DFT results

BaVO₂(PO₄) (P2₁/c) by r²SCAN => V NQCC (absolute value) 9.04 MHz, position of the highest-frequency peak in the vanadium NQR spectrum 1.89 MHz, phosphorus electric field gradient (V_zz) -2.77 ×10²¹ V/m², electric field gradient asymmetry η at the phosphorus nucleus 0.87
SrCaAg₂Bi₂ (P3m1) by r2SCAN+rVV10 => volume 27.5 Å3/atom
BaAg₂SnS₄ (I222) by r²SCAN => second-order elastic constant C11 93.5 GPa, second-order elastic constant C12 36.4 GPa, second-order elastic constant C13 28.5 GPa, second-order elastic constant C22 46.6 GPa, second-order elastic constant C23 23.0 GPa, second-order elastic constant C33 50.4 GPa
Ni₂P₅O₁₅ (P2/c) by r2SCAN+U => magnetic moment per atom 0.23 μB per atom
Tl₃DyAc₂Te₆ (C2/m) by r2SCAN+rVV10 => electron density-of-states effective mass 2.0 m_0, N_c at 300 K 7.4e+19 per cm³, energy distance from the lowest conduction band to the next 0.17 eV, valence-band hole effective mass 0.28 m_0, hole DOS mass m_dh 0.26 m_0, valence-band effective DOS at 300 K 3.4e+18 per cm³
Eu₃Al₂As₄ (C2/c) by r2SCAN+rVV10 => As 4p electron count per atom (filled states) 3.9, E_F-referenced center of mass of the occupied As 4p partial DOS -3.24 eV
Tl2RaBr8 (C2/m) by r2SCAN+rVV10 => first-neighbor distance r(Tl–Br) 2.57 Å, first-neighbor distance r(Ra–Br) 3.30 Å
Mg3Pt12Sb (P4/mmm) by r²SCAN => ε″ (interband, 3 eV) 17, ε″ (interband, 5 eV) 6.2
RbGd(SO4)2·H2O (P21/c) by r²SCAN => volume 13.1 Å3/atom [lab value: volume 13.02 Å³/atom (diffraction)]
K₅OBrCl₂ (Immm) by r2SCAN+rVV10 => VB1–VB2 splitting 0.50 eV
Hf₃FeIr₂ (Cmmm) by r²SCAN => ω_p 4.41 eV, rms Fermi velocity ⟨v_F²⟩^(1/2) 4.67 ×10⁵ m/s, product of electrical resistivity ρ and carrier mean free path λ 12.9 ×10⁻¹⁶ Ω m², smallest principal plasma frequency 4.28 eV, largest principal value of ω_p 4.66 eV, electrical resistivity times electron mean free path (ρ·λ) for transport along the best axis 11.5 ×10⁻¹⁶ Ω m²
TbFe₆Ge₆ (Cmcm) by r²SCAN => non-4f contribution to the total magnetic moment 0.00 μB per formula unit
Cu₂TiSb (P4/mmm) by r²SCAN => incompressibility 129 GPa
Hf₅SnSb₂ (I4/mcm) by r²SCAN => λ at the reflectance dip 400 nm, reflectance at the dip 40 %
RuRhPt (Pmmn) by r²SCAN => theoretical energy band gap 0.00 eV
TlCoScCl₆ (C2) by r2SCAN+U+rVV10 => formation energy per atom -1.68 eV per atom
NaOs₂F₁₁ (I4/mcm), 189Os Mössbauer spectrum by r²SCAN => δ(Os) relative to the ¹⁸⁹Ir source 0.31 mm/s
Mg₅Ag₂ (Ibam) by r²SCAN => colour parameter L* 93, a* value -1, CIE 1976 b* coordinate 1, CIELAB chroma C* 1
Y6Zn23C (Fm-3m) by r²SCAN => ε″ (interband, 0.5 eV) 56, ε″ (interband, 0.75 eV) 37, ε″ (interband, 1 eV) 42, ε″ (interband, 1.25 eV) 39, ε″ (interband, 1.5 eV) 32, ε″ (interband, 2 eV) 25
Fr₂KInBr₆ (Fm3̄m) by r2SCAN+rVV10 => position of the highest-frequency peak in the bromine NQR spectrum 86.8 MHz
Ag₂PF₆ (C2/c) by r²SCAN => first-neighbor distance r(P–F) 1.62 Å, first-neighbor distance r(Ag–F) 2.47 Å
CaMnCoC₂ (I4̄m2) by r²SCAN => shear modulus G 63.2 GPa, Young's modulus 161 GPa, Poisson's ratio σ 0.27, density 4.94 g/cm3, bulk modulus B 117 GPa, universal anisotropy index A^U 2.9
Ce2AuP3 (Pnma) by r²SCAN => formation energy per atom -1.23 eV per atom
Sr₂Sb (I4/mmm) by r2SCAN+rVV10 => optical reflectivity R at 450 nm 42 %, optical reflectivity R at 550 nm 31 %, optical reflectivity R at 633 nm 26 %, optical reflectivity R at 650 nm 26 %
Ga₂Te₂Se (Cc) by r2SCAN+rVV10 => selenium electric field gradient (V_zz) -33.3 ×10²¹ V/m², electric field gradient asymmetry η at the selenium nucleus 0.44
Ba₂GeP₂ (P2₁/c) by r2SCAN+rVV10 => m_e* (3° from [001]) 0.35 m_0, conduction-band effective mass along b 0.55 m_0, electron eff. mass (3° off the (100) normal) 1.8 m_0
AuTl₂ (I4/mcm) by r²SCAN => real part of the relative permittivity at 633 nm -11, imaginary permittivity ε″ at 633 nm 22
Ti₂AuIn (Pmmn) by r²SCAN => titanium 3d density of states at the Fermi energy per eV per titanium atom 0.66, gold 5d density of states at the Fermi energy per eV per gold atom 0.097, indium 5s density of states at the Fermi energy per eV per indium atom 0.013, indium 5p density of states at the Fermi energy per eV per indium atom 0.20
La7CoBr12 (R-3) by r2SCAN+rVV10 => effective hole mass parallel to the ab plane 1.4 m_0, effective hole mass along the crystallographic c axis 4.2 m_0
La₂GaSb₄ (P4̄m2) by r2SCAN+rVV10 => lanthanum 5d density of states at the Fermi energy per eV per lanthanum atom 0.33, lanthanum 4f density of states at the Fermi energy per eV per lanthanum atom 0.072, gallium 4s density of states at the Fermi energy per eV per gallium atom 0.087, gallium 4p density of states at the Fermi energy per eV per gallium atom 0.12, antimony 5s density of states at the Fermi energy per eV per antimony atom 0.031, antimony 5p density of states at the Fermi energy per eV per antimony atom 0.17
Mg₄Cu₃ (I4/mmm) by r²SCAN => absorption cross section per unit volume of a small sphere in water from 400 to 700 nm 13 μm²/μm³, absorption cross section per unit volume of a small sphere in water from 700 to 1350 nm 3.1 μm²/μm³
Cs₂Si(OH)₆ (R3̄) by HSE => theoretical energy band gap 6.07 eV